First-principles data

CoGeS4 (P1) | r²SCAN+rVV10 | cell volume per atom: 18.5 Å3/atom
Ba2OsC2 (Cmcm) | r2SCAN | cell volume per atom: 23.8 Å3/atom
K2NiC25N(PF6)F4 (P1) | r²SCAN+rVV10 | cell volume per atom: 12.7 Å3/atom
CuTiTaO5 (P21/c) | r2SCAN | cell volume per atom: 13.6 Å3/atom
Ag5AlS4 (P-421m) | r²SCAN+rVV10 | cell volume per atom: 20.2 Å3/atom
LiPN2 (Pna21) | r2SCAN | cell volume per atom: 9.3 Å3/atom; vs experiment: LiPN2 (I-42d): volume = 9.31 Å³/atom (diffraction)
CaAuGaO4 (Pnna) | r2SCAN | cell volume per atom: 12.6 Å3/atom
Pt2WO5 (I41/a) | r2SCAN | cell volume per atom: 13.7 Å3/atom
MnIr2O5 (C2/m) | r²SCAN+U | cell volume per atom: 10.9 Å3/atom
TaV2C2 (C2/m) | r2SCAN | cell volume per atom: 11.1 Å3/atom
CaMo2O6 (Pnma), non-spin-polarized | r2SCAN | cell volume per atom: 12.2 Å3/atom
AuIrO4 (R-3) | r2SCAN | cell volume per atom: 12.3 Å3/atom
Cr6C (Cmcm) | r2SCAN | cell volume per atom: 10.5 Å3/atom
CaRu2O4 (Pnma) | r2SCAN | cell volume per atom: 10.9 Å3/atom
MoOBr2 (P42/mcm) | r²SCAN+U+rVV10 | cell volume per atom: 23.1 Å3/atom
HfZr2N4 (Fd-3m) | r2SCAN | cell volume per atom: 13.5 Å3/atom
Ba3Sn3Bi4 (P2/m) | r2SCAN | cell volume per atom: 38.5 Å3/atom
Mg3ScN3 (P31) | r2SCAN | cell volume per atom: 13.4 Å3/atom
CuAuCrO5 (I4/mmm) | r²SCAN+U | cell volume per atom: 14.2 Å3/atom
AuGeSe3 (P-1) | r²SCAN+rVV10 | cell volume per atom: 26.5 Å3/atom
Sr8Ni4O15 (Pmmm) | r2SCAN | cell volume per atom: 13.1 Å3/atom
MgPt3O6 (Cmmm) | r2SCAN | cell volume per atom: 11.2 Å3/atom
Ni2Sb2Se5 (P3m1) | r²SCAN+rVV10 | cell volume per atom: 21.9 Å3/atom
NiF3 (C2/c) | r²SCAN+U | cell volume per atom: 10.7 Å3/atom